Simulation summary

Formula	Space group	Case	Functional	Result	experiment
BaSrS$_{6}$	No. 7	2 + 2 superlattice	PET-MAD-S 1.6 (machine-learned potential)	bulk modulus B 31 GPa	-
hafnium germanate (HfGeO$_{4}$)	No. 141	-	DFT-HSE06	calculated band gap 6.35 eV	-
La2NiPtCu4	Pc	2 + 2 superlattice	PET-OMat-S (machine-learned potential)	bulk modulus B 79 GPa	-
TiTaRe$_{2}$Mo$_{2}$	No. 44	1 + 1 superlattice	DFT-r2SCAN	average volume per atom 16.5 A^3/atom	-
Na$_{2}$SrSeS	No. 156	1 + 1 superlattice	PET-OMat-S (machine-learned potential)	bulk modulus B 33 GPa	-
L12 TaCo$_{3}$	No. 221	-	PET-OMat-S (machine-learned potential)	average volume per atom 12.0 A^3/atom	volume = 12.36 Å³/atom (diffraction)
Ni$_{2}$TeS$_{6}$	No. 162	-	DFT-PBEsol	crystallographic density D$_{x}$ 4.848 g/cc; ⟨d$_{NN}$⟩ 2.337 Å; cell length a 6.060 Å; unit-cell parameter c 4.711 Å; mean nearest-neighbour (NN) distance of sulfur for a coordination number of 2 2.307 Å	-
Hf$_{2}$Zr$_{2}$C$_{2}$SeS	No. 187	1 + 1 superlattice	DFT-PBEsol	average volume per atom 15.2 A^3/atom	-
TaPt$_{2}$Ni	No. 139	-	BEEF-vdW	formation energy from the elements -0.62 eV atom⁻¹	-
Mo$_{2}$W$_{2}$Ir$_{2}$PtAg	No. 25	1 + 1 superlattice	SevenNet-0 (machine-learned potential)	bulk modulus B 314 GPa	-
SrCdBiH	No. 129	-	DFT-r2SCAN	average volume per atom 24.3 A^3/atom	-
LiYbAg2SbP	P-3m1	2 + 2 superlattice	PET-OMat-S (machine-learned potential)	formation energy from the elements -0.54 eV atom⁻¹	-